* Fe2MnSi (P4/mmm, no. 123), ↑↑↓ spin order: GGA-PBEsol theoretical band gap 0.0 eV
* Cu2BaO2 (I4_1/amd, no. 141): LDA V/N 15 Å³/atom [measured: volume 16.48 Å³/atom (diffraction)]
* LaLuSi2 (Amm2): GGA-PBEsol formation enthalpy -0.8 eV per atom
* SrPbSTe (R3m, no. 160): r2SCAN+rVV10 hole effective mass (harmonic mean over directions) 0.487 m0
* double perovskite YBa2SbO6 (Fm-3m, no. 225), sheared by +6.75% between the [110] and [001] axes: r2SCAN0 theoretical E_g (direct) 6.918 eV
* FePdSrAs2 (F222, no. 22), +1.6% [001] uniaxial strain: GGA-PBEsol magnetization M 0.0 Bohr magnetons per atom
* CrNb3N4 (R-3m, no. 166), in the unit cell of Hf3CrN4: SCAN+rVV10 (remark: doubtful) N(E) within ~0.2 eV of E_F 0.437 states/eV per atom, largest local spin magnetic moment μ_spin 2.587 μ_B
* CH4N2O (Pnma, no. 62): evGW0@r2SCAN theoretical band gap 8.2 eV
* TiSSe, two-dimensional structure, +2% in-plane uniaxial strain perpendicular to the shortest lattice vector: HSE (remark: doubtful: the step to a band edge, which was taken from another method's bands, may not hold here) theoretical band gap 0.0 eV
* CuLiPb2S2F2 (P-4m2, no. 115), biaxial ε_∥ = -1.2%, (001) plane: r²SCAN hole effective mass (harmonic mean over directions) 1.231 m0, E_strain 1.879 meV/atom, mean in-plane stress σ_∥ (positive = tensile) -1.295 GPa
* BaMgPb (P4/nmm): HSE V/N 34 Å³/atom
* scheelite-type LuVO4 (I41/a), +0.8% biaxial strain in the (001) plane: HSE theoretical E_g (direct) 4.281 eV, hole effective mass (harmonic mean over directions) 2.311 m0, E_strain 1.294 meV/atom, mean in-plane stress σ_∥ (positive = tensile) 2.352 GPa [measured: LuVO4 (I41/amd): optical gap 3.76 eV (at an unstated temperature, by optical absorption, on a single crystal)]
* ZrAl4GeS10 (Amm2, no. 38), (100) plane strained biaxially by +1%, remaining dimensions unchanged: MN12-SX theoretical band gap 1.2 eV
* AgCuPt6Fe2 (Cm, no. 8): r²SCAN formation enthalpy -0.2 eV per atom
* PbNiMgLi (F-43m, no. 216): MACE-MPA-0 (machine-learned potential) lowest q = 0 optical phonon frequency ν_opt (minus sign if imaginary) 119.1 cm^-1
* Pb2Hg2MgTe5 (Imm2, no. 44): HSE theoretical band gap 1.1 eV
* Ga3Ni4Ca (R-3m, no. 166): MACE-MPA-0 (machine-learned potential) elastic stiffness c44 32.92 GPa, Poisson's ratio from the Hill-averaged bulk and shear moduli 0.339, isotropic aggregate V_P 4.513 km/s, isotropic aggregate V_S 2.229 km/s, Debye characteristic temperature from elastic data 299.9 K
* YNaTlCsCl6 (F-43m, no. 216): r²SCAN V/N 30 Å³/atom
* YV2O6 (C2/m): SevenNet-0 (machine-learned potential) (remark: doubtful: it relaxed to a cell whose proportions differ from the given one's by over 8%) lowest q = 0 optical phonon frequency ν_opt (minus sign if imaginary) -129.8 cm^-1
* GaInS3 (Cmc2_1, no. 36): TASK theoretical E_g (direct) 3.150 eV [measured: GaInS3 (P61): band gap 2.73 eV (imaging spectroscopic ellipsometry)]
* CoRu3Hf4 (Pmmm, no. 47), (001) plane strained biaxially by +1%, remaining dimensions unchanged: GGA-PBEsol average nearest-neighbor distance 2.751 Å, shortest Co nearest-neighbour distance 2.730 Å, maximum distance from Co to its first-shell neighbors 2.785 Å
* Hg2PbZn3S6 (P1, no. 1): r2SCAN+SOC (remark: doubtful) hole effective mass (harmonic mean over directions) 1.227 m0
* CS2 (R-3m): SevenNet-0+D3(BJ) (machine-learned potential) V/N 29 Å³/atom
* zinc selenide (P6_3mc, no. 186), -0.8% [11-20] uniaxial strain: GGA-PBEsol E_strain 0.370 meV/atom, axial stress under uniaxial loading (tensile positive) -0.658 GPa
* ordered Rb0.5K0.5CO (Cmcm, no. 63), -1.5% [010] uniaxial strain: mBJ (remark: doubtful) hole effective mass (harmonic mean over directions) 4.008 m0
* Pb3SeSTe (C2/c): HSE theoretical E_g (direct) 0.782 eV
* yttrium monosulfide (P6_3/mmc, no. 194), initialized in the NiAs-type phase: GGA-PBEsol N(E) within ~0.2 eV of E_F 0.556 states/eV per atom, mean Fermi speed 4.684 10⁵ m/s, energy relative to the rock-salt phase 128.2 meV/atom
* ordered Cd0.625Hg0.375Se0.75Te0.25 (R3m, no. 160), -0.75% [1-100] uniaxial strain: HISS theoretical E_g (direct) 0.504 eV, E_strain 0.294 meV/atom, axial stress under uniaxial loading (tensile positive) -0.396 GPa
* Zr2IrCo (P4/mmm): GGA-PBEsol lowest q = 0 optical phonon frequency ν_opt (minus sign if imaginary) 109.9 cm^-1
* LuS2 (C2/m): HSE formation enthalpy -1.9 eV per atom
* ordered VCl0.5I2.5 (Amm2, no. 38): optPBE-vdW N(E) within ~0.2 eV of E_F 0.657 states/eV per atom, spin polarization P close to the Fermi level 99.57 %, largest local spin magnetic moment μ_spin 1.928 μ_B
* InB4P2As3 (Imm2, no. 44): LDA theoretical band gap 0.0 eV